Simulation summary

We ran optB88-vdW on α-TiAu and found that its a-axis length is 3.346 Å and its c-axis length is 6.096 Å. Measurements on it find a = 3.335, c = 6.028 Å. When CaMn2O4 marokite is calculated with vdW-DF2, the longitudinal sound speed is 6.08 km s⁻¹, the transverse acoustic velocity is 3.66 km s⁻¹ and the Debye temperature θ_D is 520 K. We ran G0W0 from r²SCAN on monoclinic Zn2MoO4(SeO3) [P2_1] (geometry optimized with r2SCAN) and found that its calculated E_g (direct) is 6.22 eV. We ran AM05 on pyrite-type PtSb2 [Pa-3] and found that its C33 is 239 GPa, its C44 is 49.9 GPa and its C66 is 49.9 GPa. When it is measured, the C44 is 59 GPa (pyrite, single crystal, 298 K, ultrasonic pulse-echo). When spinel cadmium dichromium tetraoxide is calculated with r²SCAN0, the calculated energy band gap is 5.2 eV. We ran RPA on monoclinic tantalum(III) chloride (TaCl3) [C2/m] (structure from r2SCAN with the rVV10 vdW correction) and found that its formation energy is -1.4 eV/atom. As measured, TaCl3 (phase not stated) has a formation enthalpy of -581.6 kJ/mol (298 K). When hexagonal diiron phosphide is calculated with BLYP, the a-axis length is 5.891 Å and the c-axis length is 3.500 Å. In experiments on it, a = 5.864, c = 3.46 Å (C22 type, X-ray diffraction). When 1T-germanium(II) iodide (structure from r2SCAN with the rVV10 vdW correction) is calculated with QSGW with the vertex, the calculated energy band gap is 2.8 eV. As measured, GeI2 (P-3m1) has a band gap of 2.59 eV (optical measurement). We ran vdW-DF-cx on hexagonal chromium disilicide and found that its formation energy is -0.4 eV/atom. In the lab, it shows a formation enthalpy of -80 kJ/mol (298 K). We ran rVV10 on hcp Dy [P63/mmc] and found that its a-axis length is 3.609 Å and its c-axis length is 5.640 Å. Experimentally, it has a = 3.59, c = 5.65 Å (hexagonal). We ran r²SCAN+D3 on zircon-type ZrSiO4 and found that its C33 is 484 GPa, its C44 is 111 GPa and its C66 is 48.7 GPa. As measured, ZrSiO4 (I41/amd) has a C33 of 489.6 GPa (zircon), a C44 of 113.6 GPa (zircon, single crystal, set iii of three) and a C66 of 48.5 GPa (zircon). We ran BEEF-vdW on face-centered cubic elemental lead and found that its C33 is 43.8 GPa, its C44 is 16.8 GPa and its C66 is 16.8 GPa. Experiment gives it a C44 of 14.4 GPa (single crystal, 293 K, ultrasonic). We ran BLYP on monoclinic FeTe2O5Br [P2_1/c] (remark: it relaxed far from the starting structure) and found that its calculated energy band gap is 1.0 eV. When wurtzite cadmium monosulfide [P6_3mc] is calculated with RPBE, the formation energy is -0.6 eV/atom. When it is measured, the formation enthalpy is -161.9 kJ/mol (single crystal, 298 K). We ran rVV10 on tetragonal bismuth(III) oxybromide [P4/nmm] (remark: without LO-TO splitting) and found that its highest Γ-point phonon frequency is 434 cm⁻¹. When LiBa4Ta3O12 [P63mc] (on the r2SCAN+rVV10 structure) is calculated with r2SCAN meta-GGA, the high-frequency dielectric constant is 4.35. When pyrite-type ruthenium(IV) sulfide is calculated with B3LYP, the average volume per atom is 16 Å^3/atom. Experimentally, it has a volume of 14.72 Å³/atom (diffraction). When K2AgVS4 [Fddd] is calculated with rev-vdW-DF2, the calculated energy band gap is 1.3 eV. When orthorhombic Ba2YGaTe5 [Cmc2_1] is calculated with DFT (PBE), the formation energy is -1.3 eV/atom. When grossite monocalcium dialuminate is calculated with revTPSS, the calculated energy band gap is 4.2 eV. We ran SCAN on rock-salt NaCl [Fm-3m] and found that its a-axis length is 5.564 Å. Experiment gives it a = 5.628 Å (fcc). We ran vdW-DF2 on trigonal palladium ditelluride (PdTe2) [P-3m1] and found that its a-axis length is 4.231 Å and its c-axis length is 5.606 Å. As measured, it has a = 4.04 Å (CdI2 type). We ran HSE06+D3 on tetragonal sodium tetrathiophosphate [P-42_1c] and found that its NAC-corrected ω_max at Γ is 589 cm⁻¹. When CuMnO2 [C2/m] is calculated with SCAN, the a-axis length is 5.583 Å, the b is 2.869 Å, the c-axis length is 5.857 Å and the angle between the a and c axes is 103.96 °. Experimentally, it has a = 5.592, b = 2.883, c = 5.892 Å (on the paper's own axes).